First-principles data

## GaNb5Sb2 in C2/c, Cd-for-Ga substitution, site fraction 1/4
PBEsol results
density of states within about 0.4 eV of the Fermi level: 0.589 states/eV per atom

## Cu2Rh in P-3m1
PBEsol+DMFT results
largest lasting moment of a d shell in the paramagnet: 0.177 μB
largest instantaneous moment of a d shell: 1.247 μB

## ordered Sc0.25Ga0.25Al0.25In0.25N in Pm, Cd-for-Sc substitution, site fraction 1/4
r2SCAN+D3(BJ)-ATM results
net spin moment of the cell: 1 μB
largest spin moment on one atom: 0.407 μB

## zinc-blende magnesium telluride, Ge-for-Mg substitution, site fraction 1/27
GW (G0W0@r2SCAN) results
calculated widest gap near the Fermi level: 2.426 eV
calculated gap between filled and empty levels: 2.426 eV
experimental value: undoped MgTe (F-43m): band gap = 3.5 eV (quoted in the Experimental column of Table 1)

## Co4NiPd in P3m1, (11-20) face, film thickness 7.6 Å
PBEsol results
net moment: 1.32 μB/atom

## Ir10MoV in Imm2
SevenNet-0 (machine-learned potential) results
shear modulus (Hill average): 72.28 GPa
Young's modulus (Hill average): 201.5 GPa
highest zone-centre vibration of the computed cell: 212.8 cm⁻¹
energy of mixing from MoIr5 and VIr5 in the P-62m structure: 2.290 meV/atom
Poisson's ratio (Hill average): 0.394
longitudinal speed of sound in a polycrystal: 4.567 km/s

## MoO6TaV in P-421m, (001) face, film thickness 17.1 Å
WC results
work function: 4.16 eV

## hexagonal tantalum diboride, Hf-for-Ta substitution, site fraction 1/8
HSE06 results
remark: doubtful: it includes the strain energy of another functional's geometry
substitution energy: -1.10 eV